{"formula": "Ge1 O7 Sc2 Si1", "sg": "Cm", "case": "biaxial ε∥ = +0.8%, (001) plane", "xc": "r2SCAN+rVV10", "calculated VBM–CBM gap [eV]": 5.0}
{"formula": "Mo1 S6 Se2 W3", "sg": "Cm", "xc": "rev-vdW-DF2", "calculated VBM–CBM gap [eV]": 0.8}
{"formula": "K3 Nb1 O9 Ta2", "sg": "P4/mmm", "case": "shear strain of +2.25% between the [100] and [001] directions", "xc": "PBE0@PBE", "calculated VBM–CBM gap [eV]": 4.1}
{"formula": "Hg8 S7 Se1", "sg": "P3m1", "xc": "PBE+D3", "calculated VBM–CBM gap [eV]": 0.0}
{"formula": "SiC", "sg": "P3m1", "experiment": "SiC (hexagonal, c = 1.5117 nm, P63mc): band gap 2.86 eV (300 K)", "xc": "HSE06@PBE", "calculated VBM–CBM gap [eV]": 2.7}
{"formula": "fluorite MgF2", "sg": "Fm-3m", "experiment": "MgF2 (P42/mnm): band gap 12.0 eV", "xc": "LDA", "calculated VBM–CBM gap [eV]": 5.9}
{"formula": "SiSe2", "sg": "C2", "case": "+1% biaxial strain in the (001) plane", "experiment": "unstrained SiSe2 (phase not stated): band gap 2.4 eV", "xc": "HSE06@PBE", "calculated VBM–CBM gap [eV]": 2.3}
{"formula": "Ag1 Cu1 Ni4 Sn2", "sg": "Pm", "case": "shear strain of +3% between the [001] and [010] directions", "xc": "PW91", "calculated VBM–CBM gap [eV]": 0.0}
{"formula": "Mg3 O8 Zn5", "sg": "P3m1", "case": "P3m1 configuration, 12% heteroatomic pairs", "xc": "HSE", "calculated VBM–CBM gap [eV]": 2.9}
{"formula": "Na1 S4 Sb2 Tl1", "sg": "C2/m", "xc": "r²SCAN", "calculated VBM–CBM gap [eV]": 0.5}
{"formula": "S1 Se2 Te1 Zn4", "sg": "Pm", "case": "biaxial ε∥ = +1.5%, (010) plane", "xc": "HSE06@PBE", "calculated VBM–CBM gap [eV]": 1.5}
{"formula": "SnGeSi2O8", "sg": "P3", "xc": "HSE06@PBE", "calculated VBM–CBM gap [eV]": 5.3}
{"formula": "Ba1 O12 P4 Sr1", "sg": "P2/m", "xc": "PBE0@PBE", "calculated VBM–CBM gap [eV]": 7.8}
{"formula": "Al1 As1 Ga1 Sb1", "sg": "P3m1", "case": "biaxial ε∥ = +2%, (0001) plane", "xc": "PBE+D3(BJ)", "remark": "doubtful: the gap is so narrow that the bands may be crossed or inverted", "calculated VBM–CBM gap [eV]": 0.1}
{"formula": "Ge1 O4 Sn1", "sg": "Cmmm", "xc": "GGA-PBE", "calculated VBM–CBM gap [eV]": 0.6}
{"formula": "KAu3O2", "sg": "P-3m1", "xc": "HSE06@PBE", "calculated VBM–CBM gap [eV]": 2.6}
{"formula": "Mg4CdZnAs4", "sg": "Pm", "xc": "GGA-PBE", "calculated VBM–CBM gap [eV]": 0.5}
{"formula": "Ge2 Se1 Sn1 Te2", "sg": "Imm2", "case": "biaxial ε∥ = +1.2%, (001) plane", "xc": "revPBE", "remark": "doubtful: so small a gap may close between the k-points", "calculated VBM–CBM gap [eV]": 0.0}
{"formula": "Ge1 O7 Si1 Y2", "sg": "Pm", "case": "+2% (001) biaxial strain, out-of-plane dimension fixed", "xc": "GGA-PBE", "calculated VBM–CBM gap [eV]": 4.1}
{"formula": "MoCrSi2", "sg": "P21", "xc": "LDA", "calculated VBM–CBM gap [eV]": 0.0}
{"formula": "Al1 O3 Y1", "sg": "R3m", "xc": "GW (G0W0 from PBE)", "calculated VBM–CBM gap [eV]": 4.7}
{"formula": "Nb1 O4 Zr1", "sg": "P-4m2", "case": "biaxial ε∥ = +1.5%, (100) plane", "xc": "GGA-PBE", "calculated VBM–CBM gap [eV]": 0.0}
{"formula": "Nb1 O8 Ta1 Ti1 V1", "sg": "Cm", "xc": "HSEsol", "calculated VBM–CBM gap [eV]": 0.0}
{"formula": "NaSn2As2", "sg": "R-3m", "experiment": "band gap 0 eV (metallic, no gap)", "xc": "rev-vdW-DF2", "calculated VBM–CBM gap [eV]": 0.0}